PBEsol gives the (0001) surface plane of trigonal EuCd2As2 (P-3m1) (21.3 Å film) a largest spin moment on one atom of 6.768 μB.
PBEsol gives Ta substituting for Hf (Ta_Hf) in cubic HfCoSi (F-43m) (1 in 8) a largest spin moment on one atom of 0.318 μB.
LDA gives a neutral H interstitial defect (H_i) in monoclinic KReO4 (C2/c) (24-atom cell) (remark: doubtful: the result may have an error that comes from the set-up or the analysis) a largest spin moment on one atom of 0.255 μB.
r²SCAN predicts that a neutral O vacancy defect (Vac_O) (6-fold site) in tetragonal Ba2CaWO6 (I4/m) (30-atom cell) has a largest spin moment on one atom of 0.010 μB.
LDA predicts that monoclinic CrCl3 (C2/m) has a largest spin moment on one atom of 2.633 μB. In the lab, CrCl3 (hexagonal) shows an ordered moment of 2.7 μB (for Cr, neutron diffraction).
r²SCAN predicts that ilmenite-type MnNiO3 (R-3) (remark: not the ground state) has a largest spin moment on one atom of 3.022 μB. As measured, MnNiO3 (R-3) has an ordered moment of 2.2 μB (for Mn, neutron diffraction).
r²SCAN gives the (010) surface plane of orthorhombic HfTiVN3 (Imm2) (4.4 Å film) (remark: doubtful) a largest spin moment on one atom of 1.413 μB.
HSE06 predicts that neutral interstitial Ge (Ge_i) in hexagonal-diamond Ge (P6_3/mmc) (48-atom cell) has a largest spin moment on one atom of 0.001 μB.
PBEsol gives a neutral S antisite on the Pb site (S_Pb) in B1 PbS (32-atom cell) a largest spin moment on one atom of 0.390 μB.
BLYP gives ZnCdCr4S8 (F-43m) a largest spin moment on one atom of 3.032 μB.
PBE predicts that orthorhombic HfNbTi2O8 (Cmm2) has a largest spin moment on one atom of 0.341 μB.
LDA gives the (100) surface of TiBrCl (P4/nmm) (8.8 Å film) a largest spin moment on one atom of 1.415 μB.
PBEsol predicts that CeAuSb2 (P4/nmm) has a largest spin moment on one atom of 0.465 μB. Experiment gives it an ordered moment of 1.8 μB (single crystal, for Ce, 2 K, neutron diffraction).
r2SCAN+rVV10 predicts that rhodochrosite (MnCO3) (R-3c) has a largest spin moment on one atom of 4.256 μB. In experiments on it, the ordered moment is 5 μB (calcite, for Mn).
PBEsol predicts that the (001) surface plane of trirutile CoTa2O6 (4.5 Å film) has a largest spin moment on one atom of 2.482 μB.
LDA gives a 2D slab of monoclinic TiIrBr6 (C2) (1 layer) a largest spin moment on one atom of 0.742 μB.